1. dhcp cobalt: DFT-PBEsol V/N 10.3 Å³/atom; vs expt.: Co (Fm-3m): volume 11.13 Å³/atom (291 K, diffraction)
2. monoclinic Ag3Cu2NiSn2 (space group Pm, no. 6), under biaxial strain of +3% in the (001) plane: DFT-PBEsol lattice constant a 5.091 Å, unit-cell parameter b 4.607 Å, length of lattice vector c 5.558 Å, ρ_calc 9.515 g/cc, avg. NN distance r_NN 2.693 Å, shortest Ni nearest-neighbour distance 2.606 Å
3. monoclinic HfTi3VN5 (space group Cm, no. 8): DFT-r2SCAN formation energy per atom -1.82 eV atom⁻¹
4. tetragonal TaW4GeSi9 (space group I4mm, no. 107), under biaxial strain of +1% in the (001) plane: DFT-PBE (001) out-of-plane strain -0.376 %